DFT results

K2H6PbO6 (R-3), O-site Se, substitution level 1/24
functional: PBE0
calculated widest gap near the Fermi level: 3.255 eV
calculated gap between filled and empty levels: 3.255 eV

orthorhombic perovskite strontium hafnate (Pnma), Sr-site Ba, substitution level 1/8
functional: PBEsol
calculated widest gap near the Fermi level: 4.096 eV
calculated gap between filled and empty levels: 4.096 eV
lab value: SrHfO3 (Pnma): band gap 6.1 eV (film, spectroscopic ellipsometry)

sodium hexafluoroferrate(III) (P2_1/c), Fe-site Zn, substitution level 1/4
functional: r2SCAN+rVV10
remark: doubtful: the moment doesn't fit the electron count, so bands are partly filled on this k-mesh
calculated widest gap near the Fermi level: 2.230 eV
calculated gap between filled and empty levels: 0.000 eV

IrKS2 (R-3m)
functional: AM05
calculated widest gap near the Fermi level: 1.142 eV
calculated gap between filled and empty levels: 1.142 eV

Bi2Se3 (R-3c), Ti substituting for Bi, 1 in 12
functional: TM
calculated widest gap near the Fermi level: 0.461 eV
calculated gap between filled and empty levels: 0.000 eV
lab value: undoped Bi2Se3 (tetradymite type, R-3m): band gap 0.28 eV

ordered Sc0.8Al0.2N (I4/m), Sc-site Ti, substitution level 1/12
functional: r²SCAN
calculated widest gap near the Fermi level: 0.571 eV
calculated gap between filled and empty levels: 0.000 eV

KNa2SbCl6 (R3)
functional: TPSSh
calculated widest gap near the Fermi level: 4.434 eV
calculated gap between filled and empty levels: 4.434 eV

ZnCd5Se4Te2 (Cm)
functional: HISS+SOC
calculated widest gap near the Fermi level: 1.505 eV
calculated gap between filled and empty levels: 1.505 eV

NbGaF6 (P312)
functional: HSE12s
calculated widest gap near the Fermi level: 4.913 eV
calculated gap between filled and empty levels: 4.913 eV

Ga6PAs5 (Pmm2), Al substituting for Ga (site 3 of 4), 1 in 12
functional: RS-DDH
calculated widest gap near the Fermi level: 1.438 eV
calculated gap between filled and empty levels: 1.438 eV

Hf2BiNaO6 (C2/m), O-site N (2-fold site), substitution level 1/18
functional: PBEsol
calculated widest gap near the Fermi level: 2.303 eV
calculated gap between filled and empty levels: 0.427 eV

potassium dithiomolybdate (C2/c), S-site Sb, substitution level 1/8
functional: r2SCAN+rVV10
remark: doubtful: the moment doesn't fit the electron count, so bands are partly filled on this k-mesh
calculated widest gap near the Fermi level: 0.566 eV
calculated gap between filled and empty levels: 0.000 eV

Zn3Hg2CdSe6 (Pmm2), neutral Se vacancy defect (site 5 of 6), 24 atoms per supercell
functional: MS-B86bl
calculated widest gap near the Fermi level: 0.970 eV
calculated gap between filled and empty levels: 0.970 eV

In4TeS3 (Pm)
functional: PBEsol+D3
calculated widest gap near the Fermi level: 1.051 eV
calculated gap between filled and empty levels: 1.051 eV

BiNiF5 (C2/c), Ni-site Fe, substitution level 1/4
functional: HISS
remark: not the ground state; doubtful
calculated widest gap near the Fermi level: 4.501 eV

AgVO3 (P1), Hg substituting for Ag (site 2 of 4), 1 in 8
functional: r²SCAN
calculated widest gap near the Fermi level: 0.769 eV
calculated gap between filled and empty levels: 0.248 eV